Calculated properties

wurtzite ZnSe in #186 by DFT (r2SCAN) => shear modulus G 30 GPa, Young's modulus 77 GPa [measured: ZnSe (F-43m): shear modulus 28.9 GPa (polycrystal, ultrasonic pulse-echo overlap), Young's modulus 67.2 GPa (polycrystal, 298 K, chemical vapour deposited)]